We ran r2SCAN on NaMnCr3S6 (sodium manganese chromium sulfide) (C2) and found that its calculated Eg is 1.2 eV.

When YH2BO4 (Fdd2) is calculated with HSE06, the calculated Eg is 6.8 eV.

We ran r2SCAN+rVV10 on Mn3FeCrS5 (manganese iron chromium sulfide) (C2221) and found that its calculated Eg is 0.1 eV.

When CsAlSn2Te6 (cesium aluminum tin telluride) (P1) is calculated with HSEsol, the calculated Eg is 1.7 eV.

When Hg2PtF6 (mercury platinum fluoride) (R-3) is calculated with HSE06, the calculated Eg is 3.2 eV.

We ran HSE06 on HfOS (P3m1) and found that its calculated Eg is 3.0 eV.

When Ba4La2SiTe5 (P-3m1) is calculated with HSE06, the calculated Eg is 0.7 eV.

We ran r2SCAN+rVV10 on NaTiCl4 (sodium titanium chloride) (P21/c) and found that its calculated Eg is 0.7 eV.

When ordered Mg0.8Cd0.2Te (R3m) is calculated with HSE06, the calculated Eg is 2.6 eV.

When Rb2PbBr6 (rubidium lead bromide) (Fm-3m) is calculated with HSE06, the calculated Eg is 1.0 eV.

When Eu2GeO4 (P21) is calculated with r2SCAN, the calculated Eg is 0.0 eV.

We ran HSEsol on CuPt-ordered Ga2AsP (R3m) and found that its calculated Eg is 1.9 eV. Experiment gives Ga2AsP (alloy, F-43m) a band gap of 2.0 eV (300 K).

When sodium manganese trifluoride (NaMnF3) (Pna21) is calculated with r2SCAN+U, the calculated Eg is 3.9 eV.

We ran r2SCAN on CaMn3Ge4O12 (Im-3) and found that its calculated Eg is 0.7 eV.

When ordered MgHf0.5Ti0.5O3 (R3) is calculated with evGW0, the calculated Eg is 6.8 eV.

We ran HSE06 on KB2PO6 (Cc) and found that its calculated Eg is 8.2 eV.